Simulation summary

1. Na2Ni3P2Cl2 (space group C2/c): DFT (PBEsol) volume 17.3 Å³/atom
2. Si7C (space group P3m1, no. 156), -0.8% [11-20] uniaxial strain: PET-MAD-S 1.6 (machine-learned potential) volume 17.5 Å³/atom
3. ordered Mg0.25Zn0.75O (space group P3m1, no. 156), under an applied pressure of 6 GPa: rigid-ion Morse (force field) volume 11.3 Å³/atom
4. MoSeTe (space group P-6m2, no. 187), +2.25% [1-100] uniaxial strain: PBE+D3(BJ) volume 22.0 Å³/atom
5. ZnGeAl (space group P4mm, no. 99): SevenNet-0 (machine-learned potential) (remark: doubtful: it relaxed to a cell whose proportions differ from the given one's by over 8%) volume 18.6 Å³/atom
6. GaPb intermetallic (space group P6_3/mmc, no. 194): r2SCAN meta-GGA volume 26.3 Å³/atom
7. PdAu2CdZn4 intermetallic (space group R-3m, no. 166): DFT (PBEsol) volume 15.3 Å³/atom
8. ZrNbO4 (space group P21/m): DFT (PBEsol) volume 10.7 Å³/atom
9. LaAuSn intermetallic (space group P6_3mc, no. 186): r2SCAN meta-GGA volume 26.3 Å³/atom
10. Pb6C5Ge (space group Cm, no. 8): DFT (PBE) volume 21.1 Å³/atom
11. LaYAl2O6 (lanthanum yttrium aluminum oxide) (space group I-42m, no. 121), under biaxial strain of -1% in the (001) plane: PET-OMat-S (machine-learned potential) volume 10.6 Å³/atom
12. PdAu intermetallic (space group R-3m, no. 166), under biaxial strain of -1.5% in the (10-10) plane: DFT (PBEsol) volume 15.5 Å³/atom
13. Sc4YAl2N7 (space group R3m): DFT (PBE) volume 11.1 Å³/atom
14. NdVO3 (neodymium vanadium oxide) (space group Pm-3m, no. 221), under an applied pressure of 4.5 GPa: DFT (PBEsol) volume 10.8 Å³/atom; vs experimental value: NdVO3 (Pm-3m) at ambient pressure: volume 11.77 Å³/atom (diffraction)
15. PtNi2GaAl2 intermetallic (space group Cmmm, no. 65): PET-OMat-S (machine-learned potential) volume 13.2 Å³/atom
16. L12 YTl3: WC volume 25.5 Å³/atom; vs experimental value: volume 25.71 Å³/atom (diffraction)
17. K2LuAgI6 (potassium lutetium silver iodide) (space group Fm-3m, no. 225): DFT (PBEsol) volume 40.3 Å³/atom
18. MgPbSSe (space group P3m1, no. 156): MACE-MPA-0 (machine-learned potential) volume 31.5 Å³/atom
19. ZnP3 (zinc phosphide) (space group R-3m, no. 166): PET-OMat-S (machine-learned potential) volume 17.6 Å³/atom
20. PtGe3Se3Te (space group P4/mmm, no. 123): MACE-MPA-0 (machine-learned potential) volume 22.3 Å³/atom
21. Li4Sr (space group P63/mmc): DFT (PBE) volume 27.5 Å³/atom
22. SrNbO2Se (space group P4/mmm, no. 123): PET-OMat-S (machine-learned potential) volume 17.9 Å³/atom
23. TlBiCr2O6 (space group Pmm2): PET-OMat-S (machine-learned potential) volume 13.6 Å³/atom
24. ordered SrHf0.5Ti0.5O3 (space group P4/mmm, no. 123), under an applied pressure of 20 GPa: PET-OMat-S (machine-learned potential) volume 12.0 Å³/atom
25. B2 YAg: MACE-MPA-0 (machine-learned potential) volume 24.4 Å³/atom; vs experimental value: volume 23.52 Å³/atom (diffraction)
26. cubic calcium difluoride, under biaxial strain of +1% in the (001) plane: DFT (PBE) volume 14.2 Å³/atom; vs experimental value: unstrained CaF2 (Fm-3m): volume 13.59 Å³/atom (diffraction)
27. Ge2SbBiTe5 (space group P3m1, no. 156): rev-vdW-DF2 volume 30.7 Å³/atom
28. awaruite (FeNi3), +1.5% [001] uniaxial strain: SevenNet-0 (machine-learned potential) volume 11.1 Å³/atom; vs experimental value: unstrained FeNi3 (Pm-3m): volume 11.14 Å³/atom (diffraction)
29. Mo2Pt3Pd (space group Pmm2): DFT (PBEsol) volume 14.8 Å³/atom
30. TiSSe (space group P6_3mc, no. 186): DFT-LDA volume 19.6 Å³/atom
31. SnSi5Ge6 (space group P3m1, no. 156): GFN1-xTB (tight binding) volume 23.8 Å³/atom
32. Sn3Si7 (space group R3m), +1% uniaxial strain along [11-20]: PET-OMAD-S (machine-learned potential) volume 24.1 Å³/atom